Calculated properties

| compound | space group | system | measured | functional | remark | result |
|---|---|---|---|---|---|---|
| ordered NbAs0.5P0.5 | Pc, No. 7 | - | - | PBE | - | unit-cell parameter a 4.821 Å; lattice parameter b 4.821 Å; c-axis length 6.270 Å; density 7.199 g/cm³; mean distance to the closest neighbouring atom 2.567 Å; interaxial angle β in the conventional cell 112.6 ° |
| VBGe2 | P3m1 | (11-20) surface, 7.2 Å film | - | r2SCAN | doubtful: the gap is so narrow that the bands may be crossed or inverted | calculated band gap 0.14 eV |
| vulcanite CuTe | Pmmn | neutral Te vacancy, 32-atom cell, Te-rich | - | LDA | doubtful: it includes the strain energy of another functional's geometry | ΔEf 1.41 eV |
| Zr4AgCu | C2/m, No. 12 | (100) slab, thickness t = 22.7 Å | - | PBEsol | - | mean distance to the closest neighbouring atom 2.850 Å; height difference between the highest and lowest nuclei in the film 20.61 Å; shortest interatomic distance 2.748 Å |
| Cu2SnS3 | Cc, No. 9 | (010) slab, thickness t = 17.2 Å | Cu2SnS3 (Cc): ionisation energy 5.18 eV (powder, photoemission yield spectroscopy) | PBEsol | - | ionization potential (IP) 4.98 eV |
| Cs3BrI2 | Cmmm, No. 65 | (100) slab, thickness t = 6.3 Å | - | PBEsol | - | EA 1.46 eV |
| Sc2InAlN4 | P2/m | under -0.5% of biaxial strain in the (001) plane (on the ordered crystal's own axes) | - | HSE06 | - | calculated max. energy gap near EF 2.622 eV; calculated HOMO-LUMO energy gap ΔEHL 2.622 eV |
| InGa5Te5Se | Cm, No. 8 | free-standing 2D crystal, 2 monolayers | - | MACE-MPA-0+D3(BJ) (machine-learned potential) | - | cleaving energy 0.33 J/m2 |
| Hf2CN | R-3m, No. 166 | - | - | PBEsol | - | unit-cell parameter a 3.219 Å; c-axis length 15.76 Å |
| ordered Sb2S1.5Te1.5 | - | neutral antisite S on the Te sublattice (S_Te) (site 1 of 3) in a sheet, 20-atom supercell | - | HSE06@PBE | doubtful | EA 4.03 eV |
| PbMgSe2 | R-3m, No. 166 | (11-20) slab, thickness t = 8.1 Å | - | SCAN | - | EA 3.31 eV |
| Ga3AlN3P | P3m1, No. 156 | O-for-N substitution (O_N) (next to 1 Al and 3 Ga), 1/12 substitution | - | MACE-MPA-0 (machine-learned potential) | - | substitution energy -1.89 eV |
| GeSi2N4 | Pm, No. 6 | C-for-N substitution (C_N) (site 2 of 8), 1/16 substitution | - | optB88-vdW | - | calculated max. energy gap near EF 1.873 eV; calculated HOMO-LUMO energy gap ΔEHL 0.384 eV |
| CaFCl | P4/nmm, No. 129 | at a (001) biaxial strain of +0.75% | - | HSE06 | - | calculated max. energy gap near EF 7.204 eV; calculated HOMO-LUMO energy gap ΔEHL 7.204 eV |
| CoNi2Si6 | Immm, No. 71 | - | - | PBE | - | near-Fermi-level density of states (DOS, window half-width ≈ 0.2 eV) 0.149 states/eV per atom |
| InSb | - | (110) slab, thickness t = 9.3 Å | bulk InSb (zincblende, F-43m): band gap 0.18 eV (298 K) | PBE | - | calculated band gap 0.70 eV |
| VIr3 | I4/mmm, No. 139 | - | - | PBEsol | - | near-Fermi-level density of states (DOS, window half-width ≈ 0.4 eV) 0.784 states/eV per atom |
| ScAlO3 | C2/m, No. 12 | (100) slab, thickness t = 10.6 Å | - | LDA | doubtful: it includes the strain energy of another functional's geometry | surface energy γ 2.00 J/m2 |
| AgF | I4/mmm, No. 139 | - | AgF (Fm-3m): volume 14.89 Å³/atom (diffraction) | PBEsol | - | mean atomic volume 14.5 Å³ per atom |
| Fe6GaBi | P-6m2, No. 187 | neutral Fe-site vacancy (V_Fe) (site 2 of 2), 24-atom supercell | - | PBE | - | near-Fermi-level density of states (DOS, window half-width ≈ 0.4 eV) 0.711 states/eV per atom; spin polarisation near the Fermi level -24.33 %; total magnetic moment per cell 40.34 Bohr magnetons; maximum spin magnetic moment on a single atom 2.537 Bohr magnetons |
| Hf2ZrPtS8 | P-1, No. 2 | - | - | PBE+D3(BJ) | - | incompressibility 38 GPa |
| MoP | P-6m2, No. 187 | (11-20) slab, thickness t = 4.8 Å | - | PBE | - | work function φ 4.78 eV |
| Ba2CuO3 | - | (001) thin film, approximately 13 Å thick, indexed in the ordered unit cell, with Sr on the outermost Ba sites | - | PBEsol | - | mean distance to the closest neighbouring atom 2.154 Å; thickness t measured between outermost atomic centres 10.23 Å; shortest interatomic distance between a substituted site and the remainder of the film 2.534 Å |
| Ge2Si5C5 | Cm, No. 8 | - | - | PBEsol | - | mean atomic volume 15.6 Å³ per atom |
| In4AlB3Sb4As4 | Imm2, No. 44 | - | - | PET-OMat-S (machine-learned potential) | - | G_Hill 21.22 GPa; Young's modulus E in the Hill approximation 56.57 GPa; frequency of the highest optical mode at Γ in the computed cell 530.1 cm-1 |
| Pt2Mo-type VNi2 | - | - | - | PBE | - | near-Fermi-level density of states (DOS, window half-width ≈ 0.2 eV) 0.901 states/eV per atom; average electron speed at the Fermi level 3.319 10⁵ m/s |
| YTaO4 | P21 | (100) surface, 15.5 Å film | - | PBE | - | surface energy γ 1.02 J/m2 |
| Mo | Im-3m | (001) surface, 9.4 Å film | - | PBEsol | - | mean distance to the closest neighbouring atom 2.623 Å; height difference between the highest and lowest nuclei in the film 7.501 Å; shortest interatomic distance 2.598 Å |
| In2GaN2As | P3m1, No. 156 | (11-20) slab, thickness t = 5.4 Å | - | PBEsol | - | EA 4.60 eV |
| monoclinic InGaO3 | C2/m | Zn substituting for Ga, 1 in 6 | - | PBE | - | unit-cell parameter a 13.28 Å; lattice parameter b 3.284 Å; c-axis length 6.076 Å; average distance from the dopant site to its 4 nearest neighbors 1.965 Å; ΔV_atom/V_atom 0.917 % |
| CaV2O6 | C2/m, No. 12 | (110) slab, thickness t = 6.9 Å | - | PBE | - | mean distance to the closest neighbouring atom 1.761 Å; height difference between the highest and lowest nuclei in the film 5.844 Å; shortest interatomic distance 1.646 Å |
| Li3Ga2AlS5O | Cm | - | - | PBEsol | doubtful | electron effective mass m* 0.67 m0 |